Simulation summary

According to DFT (PBE), Ti3NbO8 in P2/m, No. 10 (remark: doubtful) has a density of electronic states g(E) within roughly 0.4 eV on either side of the Fermi level of 0.342 states/eV per atom. At the DFT (PBE) level, wurtzite GaP (+1.6% strain applied along the [11-20] axis) shows an average volume per atom of 21.5 Å^3/atom. Measurements on unstrained GaP (F-43m) find a volume of 20.24 Å³/atom (diffraction). At the DFT (PBE) level, MgGeN2 in P21/c, No. 14 ((010) biaxial strain, ε = -1%) shows an electron band mass of 0.24 m_e. According to r2SCAN meta-GGA, AuGaSeTe in I212121, No. 24 has a formation energy from the elements of -0.31 eV/atom. At the PET-OMat-S (machine-learned potential) level, ordered Mg0.5Zn0.5O in Cm, No. 8 shows an average volume per atom of 12.3 Å^3/atom. According to DFT (PBEsol), rock-salt YN has a B_0 of 171 GPa. According to r2SCAN meta-GGA, chlorargyrite (AgCl) has a lattice constant a of 5.541 angstrom, a volumetric mass density of 5.596 g/cc and a nearest-neighbor distance averaged over all atoms of 2.771 angstrom. Measurements on it find a = 5.547 Å (sodium chloride structure) and a density of 5.5 g/cm³ (cerargyrite, specific gravity, rounded). At the TASK level, SnSiO4 in P21/c shows an electron band mass of 0.36 m_e. At the PBE+D3(BJ) level, Al2Cd in I4/mmm (remark: doubtful) shows a density of electronic states g(E) within roughly 0.2 eV on either side of the Fermi level of 0.367 states/eV per atom. According to RPBE, PtGe2 in Pnnm, No. 58 (remark: doubtful: it includes the strain energy of another functional's geometry) has a formation energy from the elements of -0.29 eV/atom. At the DFT-LDA level, Ag2YInTe4 in I-4 shows an average volume per atom of 33.3 Å^3/atom. According to HSE06 hybrid DFT, In2AlN3 in P63mc, No. 186 has a theoretical band-gap energy of 1.40 eV. According to PET-OMat-S (machine-learned potential), TiHf2TaO8 in Pmmm (remark: without LO-TO splitting) has a maximum zone-center phonon frequency (no LO-TO splitting) of 765 cm⁻¹. According to r2SCAN meta-GGA, TaW3 in Pm-3n, No. 223 ((110) biaxial strain, ε = +1%) has a density of electronic states g(E) within roughly 0.2 eV on either side of the Fermi level of 0.666 states/eV per atom. According to PET-OMat-S (machine-learned potential), PtNi2Cu4 in R3m, No. 160 has a lowest ω_opt(Γ) (< 0 if imaginary) of 42.32 cm⁻¹. At the MACE-MPA-0 (machine-learned potential) level, CoCuIr4O8 in F-43m, No. 216 shows an average volume per atom of 11.7 Å^3/atom. According to r2SCAN meta-GGA, Cd2LiGe in F-43m, No. 216 (remark: doubtful) has a nearest-neighbor distance averaged over all atoms of 2.937 angstrom, a lattice constant a of 6.782 angstrom and an average of the 8 shortest interatomic distances from the Cd site of 2.937 angstrom. According to DFT (PBEsol), YGaAlN3 in Imm2 has a hole effective mass (harmonic mean over directions) of 0.436 m_e. According to DFT (PBEsol), PtCu4 in Immm has a distance from platinum to the furthest atom in its first coordination sphere of 2.664 angstrom. According to r²SCAN+rVV10, spinel GeFe2O4 (opposite spins on successive (001) layers) has a magnetic moment per atom of 0.00 μB/atom. According to r²SCAN+rVV10, HfZrAlN3 in P3m1 (remark: doubtful: it includes the strain energy of another functional's geometry) has a formation energy from the elements of -1.77 eV/atom. At the PBE+D3(BJ) level, Se in C2/m (remark: doubtful) shows a density of electronic states g(E) within roughly 0.2 eV on either side of the Fermi level of 0.157 states/eV per atom. According to DFT (PBE), TaTiN2 in Imm2 (+2% biaxial strain in the (010) plane) has a density of electronic states g(E) within roughly 0.2 eV on either side of the Fermi level of 0.715 states/eV per atom, a mean Fermi velocity ⟨v_F⟩ of 2.335 10⁵ m/s, an E(ε) − E(0) of 16.36 meV/atom and a direction-averaged in-plane stress σ_ip (positive for tension) of 12.75 GPa. According to DFT (PBEsol), TiMoS2Te2 in P3m1, No. 156 (remark: doubtful: it includes the strain energy of another functional's geometry) has a formation energy from the elements of -0.76 eV/atom.